Simulation summary

| compound | symmetry | experiment | functional | volume [Å³ per atom] |
|---|---|---|---|---|
| Ba2B6O9(OH)4 | P2_1, no. 4 | volume = 9.86 Å³/atom (296 K, diffraction) | PBE+D3 | 10.0 |